Computed values

- monoclinic Mo4HgPb in C2/m, at 3 GPa: PBE total density of states (TDOS) at EF 0.669 states/eV per atom
- rhombohedral Sn3SiO8 in R-3, +3% uniaxial strain along [11-20], other dimensions held: vdW-DF-cx (remark: doubtful) harmonic average of the effective mass of holes over crystal directions 2.121 m_e
- hexagonal GaB2N3 in P-6m2: r²SCAN+D3(BJ) average volume per atom 10.9 Å^3/atom
- GeSnF2I2, nanosheet: PBEsol calculated lowest direct bandgap 2.012 eV
- monoclinic Pt2Pd2GeSi3 in Pm, +1% biaxial strain in the (001) plane, other dimensions held: PBE calculated bandgap 0.00 eV
- hexagonal CdTe in P63mc, +0.5% uniaxial strain along [1-100]: Stillinger-Weber (force field) (remark: without LO-TO splitting) ω_max(Γ) 170 cm-1; vs experimental value: unstrained CdTe (F-43m): highest zone-centre phonon = 141 cm⁻¹ (Raman scattering)
- trigonal Co3Pd in P-3m1, +3% uniaxial strain along [0001]: PBEsol net magnetic moment μ 1.32 Bohr magnetons per atom
- monoclinic GaAl3N4 in Pm, Pm order with 42% unlike pairs: r2SCAN energy per atom referenced to the Pm-ordered phase with 38% unlike pairs 0.146 meV per atom